GGA-PBE run on Pd2 Rh1 [C2/m], -2.25% uniaxial deformation along [100] finished: near-Fermi-level density of states (DOS, window half-width ≈ 0.2 eV) = 1.938 states/eV per atom, strain energy = 4.565 meV atom⁻¹, axial stress under uniaxial loading (tensile positive) = -4.720 GPa
CHGNet 0.3.0 (machine-learned potential) run on Ni1 W1 [P4/mmm], (001)-plane biaxial strain: +1.6% finished: mean atomic volume = 13 Å³ per atom
rev-vdW-DF2 run on manganese dibromide [P-1], in the unit cell of CrBr2 finished: maximum site-projected spin moment = 4.360 μ_B; vs expt.: unstrained MnBr2 (CdI2 type, P-3m1): ordered moment = 5 μB (for Mn)
LDA run on WC-type niobium(III) nitride finished: near-Fermi-level density of states (DOS, window half-width ≈ 0.2 eV) = 0.124 states/eV per atom, energy difference ΔE with respect to the wurtzite phase = -462.8 meV atom⁻¹
GGA-PBE run on Bi1 O3 Ru1 [R3c], (0001)-plane biaxial strain: -3.6% finished: mean atomic volume = 13 Å³ per atom
GGA-PBE run on N8 Si5 Zr1 [Pm] finished: mean atomic volume = 12 Å³ per atom
r²SCAN run on N3 V1 Zr2 [I4/mmm], in the unit cell of HfZr2N3 finished: total magnetic moment per atom = 0.4 Bohr magnetons per atom
PET-OMat-S (machine-learned potential) run on Ga1 In1 P2 [Cm], (001)-plane biaxial strain: -1% finished: mean atomic volume = 23 Å³ per atom
CHGNet 0.3.0 (machine-learned potential) run on hexagonal molybdenum monophosphide, -2.25% (0001) biaxial strain, out-of-plane dimension fixed finished: lowest zone-center optical phonon frequency (negative if imaginary) = 296.7 cm⁻¹
r²SCAN run on Bi3 Mn2 Sr2 Zn1 [I4mm] finished: total DOS at the Fermi energy = 0.290 states/eV per atom, degree of spin polarisation around EF = 5.51 %, maximum site-projected spin moment = 3.839 μ_B
PBE+U run on Co1 Fe1 O4 Y1 [P-1] finished: maximum site-projected spin moment = 4.230 μ_B
GGA-PBEsol run on double perovskite Sr2AlTaO6 [Fm-3m] finished: unit-cell parameter a = 7.758 Å, D_calc = 6.817 g/cc, average distance from each atom to its closest neighbor = 2.080 Å; vs expt.: a = 7.791 Å (double perovskite)
PBE0 run on ε-FeSi [P213], -1% biaxial strain in the (111) plane finished: computed band gap Eg = 2.3 eV; vs expt.: unstrained FeSi (B20 cubic chiral, P213): band gap = 0.06 eV (single crystal, electrical resistivity)
HSE run on Hg1 Se2 [Pa-3] (remark: doubtful: the step to a band edge, which was taken from another method's bands, may not hold here) finished: computed band gap Eg = 0.0 eV
LAK run on K2Na2H4SeS3 [Cm], +4.5% shear strain between [100] and [010] finished: hole effective mass (harmonic mean over directions) = 1.069 m0
GGA-PBEsol run on CaTi4P6O24 [R-3], +2.25% uniaxial strain along [0001], other dimensions held finished: average distance from each atom to its closest neighbor = 1.607 Å, shortest Ca–neighbor distance in the first coordination shell = 2.462 Å, largest Ca–ligand distance in the first coordination shell = 2.462 Å